GGA-PBE predicts that B2 TiAu in Pm-3m has a V/N of 17.6 Å3/atom. Measurements on it find a volume of 17.23 Å³/atom (diffraction).
r²SCAN predicts that brannerite-type ZnV2O6 (-1.6% (001) biaxial strain) has a cell parameter a of 9.106 Å, a lattice parameter b of 3.441 Å, a c-axis lattice parameter of 6.701 Å, a mass density of 4.451 g/cm^3, an average nearest-neighbor distance of 1.742 Å and a shortest center-to-vertex distance in the Zn coordination polyhedron of 1.973 Å. When ZnV2O6 (monoclinic ambient phase, C2/m) is measured, a = 9.265, b = 3.524, c = 6.589 Å (300 K, powder XRD, on the paper's own axes). When unstrained ZnV2O6 (C2) is measured, the density is 4350 kg/m³.
PBE+rVV10L gives a nanosheet of Bi3 Sb1 Se2 Te4 (remark: doubtful) an electron affinity (EA) of 4.77 eV.
GGA-PBEsol gives V2TaNbO8 in C2/m (+3% uniaxial strain along [100]) a calculated VBM–CBM gap of 0.00 eV.
PBE+D3(BJ) gives Cu2 O1 Se1 in P-4m2, tetragonal (under +6.75% shear between [100] and [001]) a calculated VBM–CBM gap of 0.00 eV.
GGA-PBE predicts that Ag3 Pt3 Si2 in Pmmm, orthorhombic has a DOS within ~0.2 eV of E_F of 0.518 states/eV per atom.
MACE-MPA-0 (machine-learned potential) predicts that Hg1 Mg1 O4 Zn2 in P3m1, trigonal has a V/N of 13.7 Å3/atom.
GGA-PBE gives Ba1 O6 Sc2 Sn1 in R32, rhombohedral an E_form of -2.64 eV per atom.
PW91 gives Fe1 H1 Se2 in Pnnm, orthorhombic (+1.6% (001) biaxial strain) a DOS within ~0.2 eV of E_F of 0.468 states/eV per atom, a near-E_F spin polarization of -21.59 % and a highest spin moment of any atom of 0.925 Bohr magnetons.
PET-OMat-S (machine-learned potential) predicts that Co9 Fe1 Mn1 Pt1 in P3m1, trigonal has a lowest zone-centre optic mode frequency (negative when imaginary) of 93.83 cm⁻¹.
GGA-PBEsol gives Ge9 Si1 in R3m, rhombohedral a cell parameter a of 3.994 Å, a c-axis lattice parameter of 48.85 Å, a mass density of 5.031 g/cm^3, an average nearest-neighbor distance of 2.437 Å, a shortest center-to-vertex distance in the Si coordination polyhedron of 2.400 Å and a maximum first-shell bond length around silicon of 2.430 Å.
GGA-PBEsol gives C1 Ir1 S4 in P2_1/c, monoclinic (+1.5% strain applied along the [100] axis) a maximum first-shell bond length around carbon of 1.575 Å and a mean ε_trans of -0.139 %.
GGA-PBE gives Ge1 Mg1 Mn1 in P4/nmm, tetragonal (-2.25% strain applied along the [001] axis) a net magnetization of 0.68 μB/atom.
GGA-PBE gives Ge2 Hf1 Ni1 Si2 in C2, monoclinic a calculated VBM–CBM gap of 0.00 eV.
PBE+D3(BJ) predicts that Al4 S1 Se3 in P3m1, trigonal (+1.6% (0001) biaxial strain) has a m_h* (harmonic average over directions) of 0.440 mₑ, an E_strained − E_unstrained of 3.950 meV per atom and a direction-averaged in-plane stress σ_ip (positive for tension) of 1.769 GPa.
GGA-PBEsol predicts that Si7 Sn3 in R3m, rhombohedral (+1% strain applied along the [11-20] axis) has a DOS within ~0.2 eV of E_F of 0.066 states/eV per atom, an E_strained − E_unstrained of 0.676 meV per atom and a uniaxial tensile stress (negative in compression) of 0.947 GPa.
GGA-PBE gives Co4 Pd1 Pt1 in R-3m, rhombohedral (remark: doubtful) a V/N of 13.9 Å3/atom.
DFT-LDA gives SnSi3 in P-4m2 (-3% biaxial strain in the (001) plane) a calculated VBM–CBM gap of 0.00 eV.
PW91 predicts that Ba1 Cl2 in Pnma, orthorhombic (-3.6% (001) biaxial strain) has a calculated direct band gap of 4.718 eV.
GGA-PBE predicts that LiZrTa in P63/mmc has a DOS within ~0.2 eV of E_F of 1.455 states/eV per atom.
r²SCAN predicts that ScAlIn2O6 in R3 (+1.2% biaxial strain in the (10-10) plane) has an electron effective mass of 0.34 mₑ.
GGA-PBE gives Cl5 Cs3 Ni1 in I4/mcm, tetragonal a net magnetization of 0.22 μB/atom.
r²SCAN gives a nanosheet of Hf2 S3 Se3 Sn1 (in-plane strain: -1.5%, biaxial) an electron effective mass of 0.37 mₑ.
GGA-PBEsol predicts that Ge5 Na1 in P-42_1m, tetragonal has a V/N of 20.5 Å3/atom.
GGA-PBEsol predicts that Cu1 La2 Ni1 Sb4 in P-4m2, tetragonal has a DOS within ~0.2 eV of E_F of 0.426 states/eV per atom.
CHGNet 0.3.0+D3(BJ) (machine-learned potential) gives MgHgI4 in P-4m2 a V/N of 39.1 Å3/atom.
SevenNet-0 (machine-learned potential) predicts that Ir1 Ni1 Pt2 Si4 in Pm, monoclinic (+0.5% (010) biaxial strain) has a V/N of 14.4 Å3/atom.
GGA-PBEsol gives Al2 Mn1 O4 in Fd-3m, cubic (lattice parameters set to MnV2O4 values) a highest spin moment of any atom of 4.307 Bohr magnetons. Experimentally, unstrained Al2 Mn1 O4 (cubic, Fd-3m) has an ordered moment of 3.91 μB (for Mn, 4.2 K).
PBE+U gives CaV2P4O14 in P-1 an E_form of -2.85 eV per atom.
GGA-PBEsol gives In2AlAs2Sb in P3m1 a shear modulus (VRH average) of 25.19 GPa, a modulus of elasticity (Hill average) of 65.35 GPa, an elastic stiffness c11 of 89.06 GPa, an elastic stiffness c12 of 38.05 GPa, an elastic stiffness c13 of 31.33 GPa and an elastic stiffness c33 of 104.3 GPa.
SCAN gives S1 Sn2 Te1 in R-3m, rhombohedral a V/N of 27.9 Å3/atom.
r²SCAN gives Ga1 O3 Sc1 in Cm, monoclinic a V/N of 11.2 Å3/atom.